Simulation summary

tetragonal Au1 Pd1 Ti1 (I4mm), -3% axial strain in the [110] direction
functional: r²SCAN
volume: 15.8 Å³ per atom

cubic Cu3 Fe4 O12 Y1 (Im-3), FM configuration
functional: GGA-PBEsol
lattice constant a: 7.111 Å
density: 6.417 g/cm³
mean distance to the nearest neighbour: 1.918 Å
measured: Cu3 Fe4 O12 Y1 (Im-3): a = 7.308 Å (300 K, diffraction)

cubic F3 Na1 Ni1 (Pm-3m)
functional: GGA-PBEsol
formation energy: -2.05 eV per atom

triclinic C18H4F4N4O4 (P-1)
functional: rVV10
lowest optical phonon at the zone centre (negative if imaginary): 39.92 cm⁻¹

Ti4VIn3 (I4/mmm), +1% uniaxial strain along [100]
functional: LDA
density of states within about 0.2 eV of the Fermi level: 0.643 states/eV per atom

monoclinic Se1 Te1 Zr1 (C2/m), -1.6% axial strain in the [010] direction
functional: rev-vdW-DF2
volume: 27.5 Å³ per atom

rhombohedral La2 O6 Sr1 Ta1 (R-3)
functional: SevenNet-l3i5 (machine-learned potential)
formation energy: -3.04 eV per atom

Sr3HfFe2O9 (P4/mmm)
functional: GGA-PBEsol
volume: 11.9 Å³ per atom

monoclinic InNbO4, uniaxial ε_[010] = +1.5%, ε_⊥ = 0
functional: GGA-PBEsol
mean electron effective mass: 1.09 electron masses

hexagonal Ba1 Se1 (P63/mmc)
functional: PET-OMAD-S (machine-learned potential)
volume: 34.9 Å³ per atom
measured: Ba1 Se1 (Fm-3m): volume 35.94 Å³/atom (diffraction)

monoclinic Ba1 Li1 Te3 Y1 (P21/m)
functional: GGA-PBEsol
volume: 32.5 Å³ per atom

chalcopyrite CuGaS2, uniaxial ε_[100] = +1.5%, ε_⊥ = 0
functional: LDA
mean electron effective mass: 0.14 electron masses
measured: unstrained CuGaS2 (I-42d): electron mass 0.13 m_e (phase-shift-difference)

CdTiO3 (I4/mcm)
functional: GGA-PBEsol
mean electron effective mass: 0.32 electron masses

rhombohedral S3 Se1 Sn7 Te3 (R3m)
functional: SevenNet-0 (machine-learned potential)
lowest optical phonon at the zone centre (negative if imaginary): 20.49 cm⁻¹

Cd2SiGeP3Sb (P1)
functional: r²SCAN
volume: 23.9 Å³ per atom

monoclinic C6H4BBrO2 (C2/c), -1.5% equibiaxial strain in (001)
functional: r²SCAN
remark: doubtful
hole mass (harmonic mean over directions): 3.020 m_e